DFT results

According to r2SCAN meta-GGA, Sn₆Ge₂SSe₅Te₂ (space group Pm) has a harmonic mean of the directional hole effective masses of 0.512 mₑ.
According to r2SCAN meta-GGA, RbLaAl2Ge2 (space group Pmm2) (on the lattice of CsLaAl2Ge2) has a density of electronic states g(E) within roughly 0.2 eV on either side of the Fermi level of 0.428 states/eV per atom.
At the PBE+D3(BJ) level, WMoS₄ (space group P6̄m2) shows an atomic volume of 17 Å³/atom.
According to PBE+U, Gd2AlGe2 (space group C2/c) has an a-axis lattice constant of 10.19 Å, a unit-cell parameter b of 5.724 Å, a length of lattice vector c of 7.819 Å and a β angle of the conventional unit cell of 104.8 °. In the lab, Gd2AlGe2 (C2/c) shows a = 10.126, b = 5.684, c = 7.768 Å (on the paper's own axes).
At the HSE06@PBE level, a 2D sheet of indium monosulfide (in-plane strain: +6%, biaxial) shows an E_vac − E_VBM of 6.5 eV.
At the LDA (VWN) level, CoAu₂InSn (space group P3m1) shows a magnetic moment per atom of 0.3 Bohr magnetons per atom.
At the r2SCAN meta-GGA level, AuCo₂AlO₄ (space group C2/m) (remark: doubtful: it includes the strain energy of another functional's geometry) shows an enthalpy of formation of -1.2 eV/atom.
At the PET-MAD-S 1.6 (machine-learned potential) level, MgZnSSe (space group R3m) (in the CdZnSSe lattice) shows a min. optical phonon freq. at Γ (imag. as negative) of 78.79 1/cm.
At the HSE06 hybrid DFT level, ScIn₂AlO₆ (space group R3) shows a calculated E_g of 4.5 eV.
According to GGA-PBEsol, a 2D sheet of NbWS₄ (in-plane strain: +2.4%, biaxial) has a min. optical phonon freq. at Γ (imag. as negative) of 128.2 1/cm.
At the PBE+D3(BJ) level, AuHO (space group Aem2) (remark: doubtful: the gap is so narrow that the bands may be inverted) shows a harmonic mean of the directional hole effective masses of 0.451 mₑ.
At the MACE-MPA-0 (machine-learned potential) level, Co2AgPd (space group P-6m2) (+1.6% uniaxial strain along [1-100]) shows an atomic volume of 14 Å³/atom.